Computed values

According to MVS, hexagonal Hf₄AuGeC₂ (P6̄m2) ((0001) biaxial strain, ε = -3%) has a theoretical band gap of 0.0 eV.

According to DFT-PBEsol, CuC2N3 (Pnma) (at 8 GPa) (remark: doubtful) has a hole mass (harmonic mean over directions) of 2.193 m_e.

According to DFT-r2SCAN, MgSbTe2Br (C2/m) (on the lattice of MgSbTe2I) has a mean distance to the nearest neighbour of 2.833 Å and a mean distance from the Br site to its 2 nearest neighbours of 2.764 Å.

According to DFT (LDA), LuBi (Pm-3m) (remark: doubtful) has a mean Fermi velocity of 4.436 10⁵ m/s.

At the DFT-r2SCAN level, orthorhombic Rb₂TlPO₄ (Imm2) (lattice parameters set to K₂TlPO₄ values) shows a theoretical band gap of 4.3 eV.

According to DFT-PBEsol, pyrite-type platinum pernitride (biaxially strained by -1.5% in the (111) plane, cell otherwise fixed) has a mean electron mass of 0.80 electron masses.

At the EAM (force field) level, tetragonal Ti₅Co₄Al (P4/mmm) (remark: doubtful: it relaxed to a cell whose proportions differ from the given one's by over 8%) shows a bulk modulus of 119 GPa.

At the DFT-HSE06 level, tetragonal ordered Hf₀.₂₅Ti₀.₇₅O₂ (P422) (lattice parameters set to HfZr₃O₈ values) shows a mean distance to the nearest neighbour of 1.957 Å and a mean distance from the Ti site to its first shell of neighbours of 2.051 Å.

At the DFT-PBEsol level, rhombohedral TiV₂C₂ (R3̄m) shows a density of states within about 0.2 eV of the Fermi level of 0.358 states/eV per atom.

At the DFT-PBEsol level, triclinic AlGa₄NP₄ (P1) ((001) biaxial strain, ε = -2.4%) shows a mean electron mass of 0.34 electron masses.

At the MACE-MPA-0 (machine-learned potential) level, Ge5Si5C4 (R3m) shows a lowest optical phonon at the zone centre (negative if imaginary) of 43.02 cm⁻¹.

According to PBEsol+DMFT, tetragonal KV₂S₂O (P4/mmm) has a largest lasting moment of a d shell in the paramagnet of 1.975 μB and a largest instantaneous moment of a d shell of 2.401 μB.

According to rMS-RPBEl, tetragonal Ge₂SnS₂Te (I4/mmm) has a volume of 25 Å³ per atom.

At the DFT-HSE06 level, rhombohedral double perovskite Ba₂BiSbO₆ ((0001) biaxial strain, ε = +1%) shows a theoretical smallest direct gap of 3.954 eV, a median energy of the optical transitions of 8.933 eV, an energy relative to the unstrained cell of 2.033 meV/atom and a mean in-plane stress, positive in tension of 2.278 GPa.

At the vdW-DF2 level, tetragonal Nb₃S₂ (I4/mmm) shows a volume of 20 Å³ per atom.

Experimentally, unstrained Cr2N (P-31m) has a volume of 9.97 Å³/atom (diffraction). At the PET-OMat-S (machine-learned potential) level, beta-dichromium nitride (P3̄1m) (+1% strain applied along the [11̄00] axis) shows a volume of 10 Å³ per atom.